{"formula": "InGa3SeS3", "sg": "P3m1", "case": "(0001)-plane biaxial strain: +0.8%", "xc": "PBE+D3(BJ)", "minimum optical phonon frequency ω_min at the Γ point (imaginary modes negative) [cm-1]": 18.07}
{"formula": "Lu3ScS4", "sg": "Pm-3m", "xc": "r²SCAN", "minimum optical phonon frequency ω_min at the Γ point (imaginary modes negative) [cm-1]": 71.52}
{"formula": "Sr2AlTaO6", "sg": "P4/mmm", "case": "shear strain of +2.4% between the [001] and [100] directions", "xc": "revPBE", "remark": "doubtful", "orientationally averaged effective hole mass (harmonic average) [m_e]": 1.290}
{"formula": "ZnO", "sg": "P4/mmm", "case": "(001)-plane biaxial strain: -1.2%", "xc": "DFT-LDA", "ΔE vs. the undeformed cell [meV/atom]": 8.512}
{"formula": "GeAs2S2Te2", "sg": "R3m", "xc": "DFT-LDA", "remark": "doubtful: it includes the strain energy of another functional's geometry", "E_f [eV atom⁻¹]": -0.03}
{"formula": "Te6O11Br2", "sg": "Cmcm", "case": "shear strain of +4.5% between the [001] and [010] directions", "xc": "GGA-PBE", "orientationally averaged effective hole mass (harmonic average) [m_e]": 1.279, "ΔE vs. the undeformed cell [meV/atom]": 1.791, "tangential stress [GPa]": 0.706}
{"formula": "Zr5Sn3Se", "sg": "P6_3/mcm", "case": "(0001)-plane biaxial strain: -1.6%", "xc": "PET-OMAD-S (machine-learned potential)", "ΔE vs. the undeformed cell [meV/atom]": 8.617, "⟨σ∥⟩ (tension positive) [GPa]": -4.233}
{"formula": "alpha-NiS", "sg": "P63/mmc", "xc": "revPBE", "mean atomic volume [Å³/atom]": 13.6, "observed": "volume 13.60 Å³/atom (diffraction)"}